CoNi2Cu4 in I4/mmm was studied in r²SCAN (remark: the magnetic order is undecided), where its maximum on-site magnetic moment equals 2.05 μB, its net magnetization equals 0.00 T, its absolute spin polarisation at the Fermi level equals 0.00 % and its ferromagnetic stabilization energy relative to the lowest competing magnetic order equals -1 meV per magnetic atom.

cubic NbMnCo₂ in Fm3̄m was studied in r²SCAN, where its maximum on-site magnetic moment equals 3.58 μB, its net magnetization equals 1.33 T, its absolute spin polarisation at the Fermi level equals 87 % and its ferromagnetic stabilization energy relative to the lowest competing magnetic order equals 100 meV per magnetic atom.

orthorhombic MnWO₄ in Cmcm was studied in r2SCAN+U, where its maximum on-site magnetic moment equals 4.20 μB, its net magnetization equals 0.00 T and its ferromagnetic stabilization energy relative to the lowest competing magnetic order equals -6 meV per magnetic atom. In the lab, MnWO4 (P2/c) shows an ordered moment of 4.42 μB (for Mn).

tetragonal V₃Ag in P4/nmm was studied in r²SCAN, where its maximum on-site magnetic moment equals 1.71 μB, its net magnetization equals 0.00 T, its absolute spin polarisation at the Fermi level equals 0.00 % and its ferromagnetic stabilization energy relative to the lowest competing magnetic order equals -57 meV per magnetic atom.

Within r²SCAN, orthorhombic WCoSi in Ama2 (remark: the magnetic order is undecided) is found to have a maximum on-site magnetic moment of 0.21 μB, a net magnetization of 0.05 T, an absolute spin polarisation at the Fermi level of 1 % and a ferromagnetic stabilization energy relative to the lowest competing magnetic order of -0.1 meV per magnetic atom.

Within r²SCAN, trigonal Li₂Pt₆Ru₃IrO₁₂ in P312 is found to have a maximum on-site magnetic moment of 1.15 μB, a net magnetization of 0.05 T, an absolute spin polarisation at the Fermi level of 9 % and a ferromagnetic stabilization energy relative to the lowest competing magnetic order of -7 meV per magnetic atom.

Within r²SCAN, hexagonal Hf₃Ti₅Al in P6̄2c is found to have a maximum on-site magnetic moment of 0.71 μB, a net magnetization of 0.09 T and an absolute spin polarisation at the Fermi level of 8 %.

Within OFR2, cubic MnRuAl₂ in Fm3̄m is found to have a maximum on-site magnetic moment of 2.78 μB, a net magnetization of 0.00 T, an absolute spin polarisation at the Fermi level of 0.00 % and a ferromagnetic stabilization energy relative to the lowest competing magnetic order of -33 meV per magnetic atom.

Within r²SCAN, orthorhombic CsCu₆O₈ in Pmmm (remark: the magnetic order is undecided) is found to have a maximum on-site magnetic moment of 0.50 μB, a net magnetization of 0.02 T, an absolute spin polarisation at the Fermi level of 47 % and a ferromagnetic stabilization energy relative to the lowest competing magnetic order of -9 meV per magnetic atom.

V3TcMn2 in Cmmm was studied in r²SCAN, where its maximum on-site magnetic moment equals 2.73 μB, its net magnetization equals 0.05 T and its absolute spin polarisation at the Fermi level equals 27 %.

monoclinic FeAsO₄ was studied in r²SCAN, where its maximum on-site magnetic moment equals 3.79 μB, its net magnetization equals 0.00 T and its ferromagnetic stabilization energy relative to the lowest competing magnetic order equals -50 meV per magnetic atom. Experiment gives it an ordered moment of 4.01 μB (for Fe, 4.2 K, time-of-flight neutron powder diffraction).

Within r²SCAN, cubic MnFe₄Si₃ in Im3̄m is found to have a maximum on-site magnetic moment of 2.76 μB, a net magnetization of 0.42 T, an absolute spin polarisation at the Fermi level of 100 % and a ferromagnetic stabilization energy relative to the lowest competing magnetic order of 61 meV per magnetic atom. In experiments on MnFe4Si3 (alloy, P63/mcm), the saturation moment per atom is 0.9523 μB (20 K, vibrating-sample magnetometry).